When YGa4AlN6 in P3m1 is calculated with DFT-LDA (remark: doubtful: it includes the strain energy of another functional's geometry), the energy of formation is -1.02 eV per atom.
We ran DFT (PBEsol) on PbTlBr3 in Pm-3m, #221 (remark: doubtful) and found that its mean electronic relative permittivity is 4.810 and its long-wavelength refractive index (mean over directions) is 2.193.
We ran revPBE+D3 on beta-bismuth monoiodide ((001)-plane biaxial strain: +4.5%) and found that its volume is 43.8 Å³ per atom. In experiments on unstrained BiI (C2/m), the volume is 39.78 Å³/atom (diffraction).
When Na5In3O4 in P2, #3 is calculated with SevenNet-l3i5 (machine-learned potential), the volume is 20.2 Å³ per atom.
We ran DFT (PBE) on Ti2ZrPb3O9 in Pmm2, #25 (biaxially strained by +1.6% in the (001) plane, cell otherwise fixed) and found that its mean distance to the nearest neighbour is 2.026 Å, its shortest distance from O to its first shell of neighbours is 1.731 Å and its longest distance from O to its first shell of neighbours is 2.156 Å.
When Cr3Se4 in C2/m, #12 (AFM stacking of FM (010) layers) is calculated with DFT (PBEsol), the density of states within about 0.4 eV of the Fermi level is 0.504 states/eV per atom, the largest spin moment on one atom is 2.737 μB and the energy relative to the ferromagnetic start is -28.81 meV per Cr atom. Measurements on Cr3Se4 (C2/m) find an ordered moment of 4 μB (for Cr, 4.2 K, Cr I site).
We ran DFT (PBEsol) on PbSrHf2O6 in P-6m2 (remark: doubtful) and found that its hole mass (harmonic mean over directions) is 1.610 m_e.
When Cd2CuMn in P4/mmm, #123 ((001)-plane biaxial strain: +2.4%) is calculated with DFT (PBE) (remark: doubtful), the energy relative to the unstrained cell is 1.602 meV/atom.
When Na3AgO in Pm-3m (-1.6% biaxial strain in the (001) plane) is calculated with DFT (PBEsol) (remark: without LO-TO splitting), the top optical phonon is 381 cm⁻¹.
We ran EAM (force field) on PtCoPd in Imm2 and found that its lowest optical phonon at the zone centre (negative if imaginary) is 110.0 cm⁻¹.
When ZnSiN2 (zinc silicon nitride) in P-6m2, #187 is calculated with r2SCAN+rVV10, the density of states within about 0.2 eV of the Fermi level is 0.371 states/eV per atom.
When CoFe4Mn3 in C2/m, #12 is calculated with MEAM (force field), the lowest optical phonon at the zone centre (negative if imaginary) is 21.44 cm⁻¹.